First-principles data

PET-OMAD-S (machine-learned potential) run on Ga3Sb2As (space group P-1, No. 2) finished: volume = 26.8 Å³/atom
DFT (r2SCAN) run on Zr4VWN6 (space group C2/m) (remark: not the ground state) finished: volume = 11.3 Å³/atom
DFT (r2SCAN) run on CaSnS3 (space group Pnma, No. 62) finished: volume = 22.4 Å³/atom
DFT-PBEsol run on lithium arsenide (space group P63/mmc, No. 194) finished: volume = 15.7 Å³/atom; vs measured: volume = 16.27 Å³/atom (diffraction)
BEEF-vdW run on Pd3TeSe5 (space group P3m1, No. 156) finished: volume = 21.9 Å³/atom
GFN1-xTB (tight binding) run on Ga5N4Sb (space group I-4m2, No. 119) finished: volume = 15.4 Å³/atom
DFT-PBEsol run on Ag2SbAlS4 (space group I-4, No. 82) finished: volume = 23.4 Å³/atom
hybrid DFT (HSE06) run on YZn3Cu2 (space group Cmmm, No. 65) finished: volume = 16.4 Å³/atom
DFT-PBEsol run on Mg2Al3InO8 (space group Cm, No. 8) finished: volume = 9.3 Å³/atom
HSE06+D3(BJ) run on YHBrI (space group R3m, No. 160) finished: volume = 23.1 Å³/atom
rev-vdW-DF2 run on γ′-gallium(II) selenide (space group R-3m, No. 166), (0001) plane strained biaxially by -1.5% finished: volume = 24.5 Å³/atom; vs measured: unstrained GaSe (P63/mmc): volume = 24.24 Å³/atom (diffraction)
hybrid DFT (HSE06) run on Ag4NiAu (space group P4/mmm, No. 123) finished: volume = 16.4 Å³/atom
DFT-PBEsol run on TaV2Pd2 (space group Fmmm, No. 69) (remark: doubtful: it relaxed to a cell whose proportions differ from the given one's by over 8%) finished: volume = 14.6 Å³/atom
HISS run on cadmium(II) oxide (space group Fm-3m, No. 225), (001) plane strained biaxially by -1.2% finished: volume = 12.7 Å³/atom; vs measured: unstrained CdO (Fm-3m): volume = 12.94 Å³/atom (diffraction)
DFT (r2SCAN) run on Li3Ba2SrP3 (space group R32) finished: volume = 24.5 Å³/atom
PET-MAD-S 1.6 (machine-learned potential) run on Au2AgZn (space group P4/mmm, No. 123) finished: volume = 16.7 Å³/atom